We ran AM05 on L12 Pd3Sn in Pm-3m (remark: without LO-TO splitting) and found that its highest Γ-point phonon frequency is 208 cm^-1.
We ran DFT-HSE06 on MgAgSn in P63/mmc (remark: doubtful: it relaxed to a cell whose proportions differ from the given one's by over 8%) and found that its E_form is -0.07 eV atom⁻¹.
We ran r2SCAN+SOC on vacancy-ordered double perovskite Rb2WCl6 in Fm-3m (remark: doubtful: the average over energy may be far from the value at the Fermi level itself, and can even change the other way) and found that its DOS within ~0.2 eV of E_F is 1.015 states/eV per atom.
When Pb2CdS2Se in Cm is calculated with DFT-r2SCAN, the calculated smallest direct gap is 1.441 eV.
We ran optB88-vdW on Cs2NaTaSe4 in I-42m and found that its CBM effective mass is 0.77 mₑ.
When Nb3Pd in Pm-3n is calculated with DFT-r2SCAN, the V/N is 17.3 Å³ per atom.
When Ti3Ir2Pd in P4/mmm is calculated with SevenNet-0 (machine-learned potential) (remark: without LO-TO splitting), the highest Γ-point phonon frequency is 245 cm^-1.
We ran DFT-HSE06 on MnCoNiCd in F-43m and found that its magnetic moment per atom is 1.58 μ_B/atom.
When Rh4Bi4Se3S in R3 (+1.6% uniaxial strain along [11-20]) is calculated with PET-OMAD-S (machine-learned potential), the E_strained − E_unstrained is 2.214 meV per atom and the uniaxial stress (tension positive) is 2.169 GPa.
When WTiMo2C4 in Pmm2 is calculated with DFT-PBEsol, the elastic Debye temperature θ_D is 666.8 K.
We ran HISS on AgScI4 in I-4 (at 3 GPa) and found that its calculated smallest direct gap is 4.072 eV.
When TaPt in Cmcm is calculated with PET-OMat-S (machine-learned potential), the E_form is -0.59 eV atom⁻¹.
When ilmenite-type ZnGeO3 in R-3 is calculated with r2SCAN+SOC, the calculated energy band gap is 3.19 eV.
When YNi4Ge in Cmmm is calculated with HISS, the calculated energy band gap is 0.00 eV.
When GaCl2I in C2/m is calculated with r2SCAN+D3(BJ) (remark: without LO-TO splitting), the highest Γ-point phonon frequency is 415 cm^-1.
When ordered CdS0.75Te0.25 in P3m1 is calculated with DFT-PBEsol (remark: without LO-TO splitting), the highest Γ-point phonon frequency is 289 cm^-1.
We ran GAM on BaS2 in Immm (+1.2% biaxial strain in the (010) plane) and found that its V/N is 32.1 Å³ per atom. In the lab, unstrained BaS2 (C2/c) shows a volume of 29.04 Å³/atom (diffraction).
When Ga2Al2PSb3 in P3m1 is calculated with DFT-r2SCAN, the density is 4.577 g/cm³, the nearest-neighbor distance averaged over all atoms is 2.546 Å, the a is 4.216 Å, the lattice constant c is 13.90 Å and the average Sb-site bond length (4 nearest neighbors) is 2.627 Å.
We ran r2SCAN+SOC on BaZnSi3 in I4mm and found that its V/N is 20.6 Å³ per atom.
When MgGa2O4 in Cmcm is calculated with DFT-HSE06, the density is 5.774 g/cm³, the nearest-neighbor distance averaged over all atoms is 1.967 Å, the a is 2.872 Å, the lattice constant b is 9.515 Å, the lattice constant c is 9.586 Å and the average distance from Ga to its 6 nearest neighbors is 1.996 Å. Experimentally, MgGa2O4 (spinel, Fd-3m) has a density of 5.298 g/cm³ (X-ray density).
We ran DFT-PBEsol on GaP in I4mm and found that its DOS within ~0.2 eV of E_F is 0.366 states/eV per atom, its avg. Fermi velocity v_F is 8.460 10⁵ m/s, its G_Hill is 38.94 GPa, its Young's modulus (Voigt–Reuss–Hill average) is 101.9 GPa, its c11 is 155.0 GPa and its c12 is 95.30 GPa. Experimentally, GaP (F-43m) has a shear modulus of 56.5 GPa. Experimentally, GaP (zincblende, F-43m) has a Young's modulus of 142.9 GPa (isotropic polycrystal average).
When WFe3Si2 in P4/mmm (-0.75% uniaxial strain along [100]) is calculated with SevenNet-0 (machine-learned potential), the E_strained − E_unstrained is 0.195 meV per atom and the uniaxial stress (tension positive) is -0.721 GPa.
When Ti2MoC in C2/m is calculated with rev-vdW-DF2, the DOS within ~0.2 eV of E_F is 0.699 states/eV per atom and the avg. Fermi velocity v_F is 3.257 10⁵ m/s.
When ordered Ba0.5Sr0.5Cu in P4/mmm is calculated with PET-MAD-S 1.6 (machine-learned potential), the c44 is 15.96 GPa, the Poisson's ratio (Voigt–Reuss–Hill average) is 0.238, the v_L (polycrystal) is 3.014 km/s, the transverse elastic wave velocity in the polycrystal is 1.768 km/s and the elastic Debye temperature θ_D is 192.1 K.